Task: estimate the SevenNet-l3i5 (machine-learned potential) result for KScIrO4 [I4mm].
Answer: average volume per atom 13 A^3/atom

Task: estimate the GFN1-xTB (tight binding) result for SnSi5Ge6 [Pmm2] (-0.5% uniaxial strain along [100]).
Answer: total energy per atom referenced to zero strain 0.173 meV/atom and tension-positive uniaxial stress -0.481 GPa

Q: What does PBE give for TaMo [Cmmm] ((100) biaxial strain, ε = +0.75%)?
A: The first-shell Mo bond distance (max.) is 2.846 Å and the out-of-plane strain ε_⊥ for the (100) orientation is -0.631 %.

Task: estimate the rigid-ion Morse (force field) result for Sn2GeSiO8 [P2/m].
Answer: frequency of the lowest Γ-point optical mode (negative values denote imaginary frequencies) -223.6 cm^-1

When unstrained RhTe2 (Pa-3) is measured, the volume is 22.27 Å³/atom (diffraction).
Q: What does PBEsol give for CdI2-type rhodium ditelluride ((0001) biaxial strain, ε = -2.4%)?
A: The average volume per atom is 23 A^3/atom.

Q: What does MEAM (force field) give for Mn5Fe3 [I4/mmm]?
A: The average volume per atom is 12 A^3/atom.

Task: estimate the r2SCAN result for ordered Ta0.25Nb0.75P [Imm2].
Answer: crystal density 7.600 g/cm^3, mean nearest-neighbour distance 2.538 Å, lattice parameter along the a axis 3.328 Å, unit-cell edge length b 13.29 Å, lattice parameter c 5.766 Å and avg. NN distance at the P site (6 neighbors) 2.540 Å

Q: What does PBEsol give for K2RbBiI6 [Fm-3m]?
A: The theoretical band gap is 2.7 eV.

Experimentally, Fe0.5Pd0.5 (alloy, Fm-3m) has a saturation moment per atom of 1.586 μB.
Q: What does PBEsol give for iron palladium [R-3m]?
A: The magnetic moment is 1.6 μ_B/atom.

As measured, SiO2 (amorphous, fused silica) has a static permittivity of 3.78.
Q: What does PBEsol give for silica [I4_1/amd]?
A: The static ε_r is 9.

Task: estimate the PBEsol result for Fe4Co3Ni [Cmmm] ((001) biaxial strain, ε = -1%).
Answer: theoretical band gap 0.0 eV

Task: estimate the PBE result for wurtzite AlN [P63mc] (at 6 GPa).
Answer: orientationally averaged effective hole mass (harmonic average) 0.667 m_e

Q: What does PBEsol give for a sheet of Cd3Pb2SiCl18 (on the lattice of Zn3Pb2SiCl18)?
A: The electron affinity χ is 6.0 eV.

Q: What does LDA give for In3Ga2AlN6 [Cm] (remark: doubtful: it includes the strain energy of another functional's geometry)?
A: The enthalpy of formation is -0.6 eV per atom.

Q: What does PBEsol give for BeZn3S3Se [P3m1]?
A: The second-order elastic constant C13 is 44.90 GPa, the second-order elastic constant C33 is 161.6 GPa and the second-order elastic constant C44 is 30.89 GPa.

As measured, Mg0.25Zn0.75O (alloy, P63mc) has a band gap of 3.83 eV (film, optical absorption).
Q: What does PBEsol give for ordered Mg0.25Zn0.75O [P3m1] ((11-20) plane strained biaxially by +1%, remaining dimensions unchanged)?
A: The theoretical smallest direct gap is 1.052 eV.